As2 Ge1 Te4 in R-3m, -3.6% uniaxial strain parallel to [1-100] | rVV10 | energy relative to the unstrained cell 7.875 meV/atom | uniaxial stress, positive in tension -2.380 GPa
Ag1 Cd2 Fe1 in P4/mmm, +3% biaxial (001) strain at constant perpendicular cell length | LDA | density of states within about 0.2 eV of the Fermi level 0.628 states/eV per atom | mean Fermi velocity 4.843 10⁵ m/s | spin polarisation near the Fermi level -46.08 % | largest spin moment on one atom 2.518 μB
Ir1 Mo1 Nb1 Ru1 in Pmmm | MACE-MPA-0 (machine-learned potential) | shear modulus (Hill average) 92.72 GPa | Young's modulus (Hill average) 247.3 GPa | Poisson's ratio (Hill average) 0.334 | longitudinal speed of sound in a polycrystal 5.392 km/s | transverse speed of sound in a polycrystal 2.695 km/s | elastic Debye temperature 359.6 K
In1 Sb1 Se2 in P4/mmm | GGA-PBEsol | volume 25.3 Å³/atom
Ir3 La1 Zn2 in P6/mmm | GGA-PBEsol | formation energy -0.40 eV/atom
zinc-blende CuO, -1.2% uniaxial strain parallel to [110] | HSE | density of states within about 0.2 eV of the Fermi level 0.824 states/eV per atom | mean Fermi velocity 3.962 10⁵ m/s | energy relative to the unstrained cell 0.258 meV/atom | uniaxial stress, positive in tension -0.329 GPa
K2 La2 S1 Se3 in P3m1 | r²SCAN (remark: without LO-TO splitting) | highest zone-center phonon 238 cm-1
C1 Mg1 N2 in Pnma, pressure: 6 GPa | r²SCAN | lattice constant a 10.60 Å | lattice constant b 3.181 Å | lattice constant c 4.703 Å | density 2.694 g/cm³ | mean distance to the nearest neighbour 1.451 Å | shortest distance from N to its first shell of neighbours 1.218 Å
Ag1 F4 H2 K1 in I422 | DD-r2SCANH+SOC | computed smallest direct gap 8.391 eV
InGa2AlN2As2 in Cm | r²SCAN (remark: without LO-TO splitting) | highest zone-center phonon 664 cm-1
Bi1 Ga3 In1 P3 in R3m | MACE-MPA-0 (machine-learned potential) (remark: doubtful: the cell is unstable against strain in DFT) | elastic constant C44 7.42 GPa | Poisson's ratio (Hill average) 0.379 | longitudinal speed of sound in a polycrystal 3.691 km/s | transverse speed of sound in a polycrystal 1.629 km/s | elastic Debye temperature 188.8 K
Br6 Pd1 Tl2 in Fm-3m | r2SCAN+SOC | computed smallest direct gap 0.573 eV
Ga6N2P3As in P3m1, +3% biaxial strain in the (0001) plane | MACE-MPA-0 (machine-learned potential) (remark: without LO-TO splitting) | highest zone-center phonon 513 cm-1
Cd4 Se1 Te4 Zn1 in I-4m2 | PET-MAD-S 1.6 (machine-learned potential) | volume 32.5 Å³/atom
Ba2Al4Si3Ge in P-4m2 | HSE | computed band gap 0.00 eV
Mg1 O8 P2 Pb1 in C2/m | GGA-PBEsol | computed smallest direct gap 1.230 eV
Pd1 Y3 Zn2 in P-3m1 | PET-OMAD-S (machine-learned potential) | bulk modulus 73 GPa
S2 Sc2 Se1 in Fdd2 | PET-MAD-S 1.6 (machine-learned potential) | formation energy -2.14 eV/atom
Hg2 Mg1 S4 Zn1 in R3m | HISS | computed smallest direct gap 2.032 eV | hole mass (harmonic mean over directions) 0.390 m_e | shear modulus (Hill average) 22.17 GPa | Young's modulus (Hill average) 59.94 GPa | elastic constant C11 101.2 GPa | elastic constant C12 51.07 GPa
Cs1 K1 Li2 S4 Sn2 in Cm | N12 | mean electronic relative permittivity 4.714 | long-wavelength refractive index (mean over directions) 2.171
Ni2 Ta1 in Cmcm, lattice parameters set to TaPt2 values | GGA-PBEsol | density of states within about 0.4 eV of the Fermi level 0.547 states/eV per atom | highest zone-centre vibration of the computed cell 180.5 cm⁻¹
Al2 In3 P4 Sb1 in R3m | GGA-PBEsol | density of states within about 0.2 eV of the Fermi level 0.079 states/eV per atom
Re3 Si4 in I4/mmm, pressure: 16 GPa | SG4 | volume 12.3 Å³/atom
Al1 Mo1 Rh2 in I4/mmm | GGA-PBEsol | density 9.739 g/cm³ | mean distance to the nearest neighbour 2.681 Å | lattice constant a 3.905 Å | lattice constant c 7.350 Å | mean distance from the Mo site to its 12 nearest neighbours 2.708 Å
As1 Ga2 In2 P3 in R3m, pressure: 0.5 GPa | SevenNet-0 (machine-learned potential) | lowest optical phonon at the zone centre (negative if imaginary) 20.60 cm⁻¹
Ag1 Sn1 Y2 in Fm-3m | GGA-PBEsol | elastic constant C44 42.02 GPa | Poisson's ratio (Hill average) 0.338 | longitudinal speed of sound in a polycrystal 3.980 km/s | transverse speed of sound in a polycrystal 1.968 km/s | elastic Debye temperature 227.3 K
Fe1 Si2 in Fm-3m | r2SCAN+rVV10 | volume 12.7 Å³/atom [measured: Fe1 Si2 (P4/mmm): volume = 12.47 Å³/atom (diffraction)]
Ca1 Cu2 Pt6 Sr3 in R3m | GGA-PBEsol | formation energy -0.71 eV/atom
MgCd2Zn2O5 in R3m | PET-MAD-S 1.6 (machine-learned potential) (remark: without LO-TO splitting) | highest zone-center phonon 623 cm-1
Y2ZnGeN4 in I-4, on the lattice of Sc2ZnGeN4 | AM05 | computed smallest direct gap 2.603 eV
Nb in Fddd | GAM (remark: without LO-TO splitting) | highest zone-center phonon 242 cm-1
WNi2 in Cmcm | SevenNet-0 (machine-learned potential) | volume 12.4 Å³/atom